DFT results

formula & symmetry & case & method & remark & result & experiment \\
\hline
Cu1 Ga1 Hf1 Pd1 & F$\bar{4}$3m & - & RPA@r²SCAN & - & formation energy from the elements -0.53 eV per atom & - \\
Ge3 Si6 Sn1 & I$\bar{4}$m2 & - & r2SCAN & - & softest optical mode frequency at q = 0 (negative if unstable) 69.68 1/cm & - \\
aluminum thiophosphate & I$\bar{4}$ & - & PET-OMAD-S (machine-learned potential) & without LO-TO splitting & highest Γ-point phonon frequency 538 1/cm & - \\
Ba2CaS3 & P-3m1 & - & r2SCAN & - & formation energy from the elements -2.40 eV per atom & - \\
mercuric selenide & P4$_{2}$/mnm & on the lattice of HgS & HSE06 & - & calculated energy band gap 0.19 eV & unstrained HgSe (F-43m): band gap 0.0 eV (zero-gap material) \\
Ti2CoAl3 & P4/mmm & on the lattice of Mn2CoAl3 & r²SCAN+SOC & - & electronic DOS in a window of about ±0.2 eV centered on the Fermi energy 0.711 states/eV per atom & - \\
VSTe & P3m1 & - & LDA (VWN) & - & magnetic moment per atom 0.29 μ_B/atom & - \\
Ca1 Pb2 Sn1 Te4 & P2/m & - & PET-OMat-S (machine-learned potential) & - & V/N 34.3 A^3/atom & - \\
ScAlN2 & R3m & +2% biaxial strain in the (0001) plane & r2SCAN & - & V/N 12.8 A^3/atom & - \\
As3 Ga5 P1 Sb1 & R3m & - & r2SCAN & - & crystal density 5.152 g/cm³; nearest-neighbor distance averaged over all atoms 2.445 Å; lattice constant a 4.044 Å; lattice parameter c 49.57 Å; average of the 4 shortest interatomic distances from the Ga site 2.479 Å & - \\
Mn5 Mo1 & C2/m & - & r2SCAN & doubtful & crystal density 7.214 g/cm³; nearest-neighbor distance averaged over all atoms 2.587 Å; lattice constant a 9.164 Å; b-axis length 4.250 Å; lattice parameter c 5.439 Å; lattice angle β of the conventional cell 126.3 deg & - \\
As1 B5 N3 P1 & Imm2 & at 2 GPa & r2SCAN & - & largest B–ligand distance in the first coordination shell 1.931 Å; volume strain ε$_{V}$ -0.775 % & - \\
cubic MgTi$_{2}$O$_{4}$ & - & +1% biaxial strain in the (110) plane & LDA & - & V/N 10.6 A^3/atom & - \\
chalcopyrite zinc silicon phosphide & I$\bar{4}$2d & +0.5% biaxial strain in the (001) plane & HSE06 & - & calculated minimum direct band gap 1.948 eV & unstrained ZnSiP2 (chalcopyrite, I-42d): smallest direct gap 2.98 eV (A transition, pseudodirect material) \\
Cl1 Se1 Tl3 & C2/m & - & r2SCAN & - & m$_{h}$* (harmonic average over directions) 0.426 m_e & - \\
Cd1 Se2 Sn1 & P4/mmm & on the lattice of CdPbSe2 & HSE06 & - & calculated energy band gap 0.00 eV & - \\
Al1 Sn1 Sr1 & P$\bar{6}$m2 & - & PBEsol & - & Debye temperature from elastic wave velocities 276.1 K & - \\
Ag1 Al1 Mg2 Se4 & I$\bar{4}$2m & +2.4% biaxial strain in the (001) plane & PBEsol & - & V/N 25.3 A^3/atom & - \\
Ba1 Nb1 O6 Ta1 & Cm & - & r²SCAN+rVV10 & doubtful & m$_{h}$* (harmonic average over directions) 1.301 m_e & - \\
Hf2 Sn1 & P6$_{3}$/mmc & - & PET-OMat-S (machine-learned potential) & - & C$_{44}$ 38.48 GPa; Poisson's ratio ν$_{H}$ in the Hill approximation 0.317; polycrystalline longitudinal sound velocity 3.839 km/s; aggregate shear-wave velocity V$_{S}$ 1.988 km/s; Debye temperature from elastic wave velocities 237.6 K & - \\
BaSb2B2O7 & R32 & - & HSE06+BSE & - & lowest direct exciton binding energy 0.675 eV; lowest bright exciton energy 3.314 eV; BSE refractive index at 589 nm 2.222 & - \\
Ag1 Cu1 Zr4 & P4/mmm & - & HSE06 & - & B$_{0}$ 107 GPa & - \\
hexagonal molybdenum ditelluride & - & +1% uniaxial strain along [11-20] & rev-vdW-DF2 & - & calculated minimum direct band gap 0.970 eV & unstrained MoTe2 (P63/mmc): smallest direct gap 1.06 eV (spectroscopic ellipsometry) \\
HSbS2 & C2/m & +1.6% biaxial strain in the (010) plane & rVV10 & - & V/N 22.2 A^3/atom & - \\
InYAuAg & F-43m & - & LDA & - & formation energy from the elements -0.62 eV per atom & - \\
LaNiAl & C2/m & - & HSE06 & doubtful: it includes the strain energy of another functional's geometry & formation energy from the elements -0.58 eV per atom & - \\
delta-Sb$_{2}$Te & - & +1.6% uniaxial strain along [1-100], other dimensions held & vdW-DF & - & electronic DOS in a window of about ±0.2 eV centered on the Fermi energy 0.078 states/eV per atom; strain energy E$_{s}$ 1.995 meV per atom; uniaxial stress (tension positive) 0.914 GPa & - \\
SnGe & F-43m & +3% biaxial strain in the (001) plane & LDA & - & V/N 28.6 A^3/atom & - \\
boron nitride & F$\bar{4}$3m & - & CHGNet 0.3.0 (machine-learned potential) & - & V/N 5.9 A^3/atom & volume 5.91 Å³/atom (diffraction) \\
TaZrVN3 & P-6 & - & HSE06 & - & calculated energy band gap 0.00 eV & - \\
V1 Zr1 & P4/nmm & - & HSE03 & - & V/N 18.2 A^3/atom & - \\
Hf2 Ni1 Ru1 & P4/mmm & - & HSE06 & doubtful: it includes the strain energy of another functional's geometry & formation energy from the elements -0.63 eV per atom & - \\